Benchmark for h-ZrRuP (P-62m)

### Lattice constant c
| source | value | notes |
|---|---|---|
| PBE | 3.815 Å | calculated |
| PBEsol | 3.772 Å | calculated |
| r²SCAN | 3.806 Å | calculated |
| expt. | 3.778 Å | powder X-ray diffraction |

### Band gap
| source | value | notes |
|---|---|---|
| AM05 | 0.00 eV | calculated |
| HSE06 | 0.00 eV | calculated |
| rMS-RPBEl | 0.00 eV | calculated |
| LAK | 0.00 eV | calculated |
| rSCAN | 0.00 eV | calculated |
| LDA | 0.00 eV | calculated |
| PBEsol | 0.00 eV | calculated |
| PBE | 0.00 eV | calculated |
| WC | 0.00 eV | calculated |
| vdW-DF | 0.00 eV | calculated |
| revPBE | 0.00 eV | calculated |
| PBEsol+DMFT | 0.00 eV | calculated |
| r²SCAN | 0.00 eV | calculated |
| rev-vdW-DF2 | 0.00 eV | calculated |
| expt. | 0 eV | a metal, no gap |

### Debye temperature
| source | value | notes |
|---|---|---|
| r²SCAN | 461 K | calculated |
| expt. | 345 K | calorimetric, low-temperature specific heat |

### Lattice constant a
| source | value | notes |
|---|---|---|
| PBEsol | 6.41 Å | calculated |
| PBE | 6.469 Å | calculated |
| r²SCAN | 6.448 Å | calculated |
| expt. | 6.459 Å | Fe2P type, 298 K |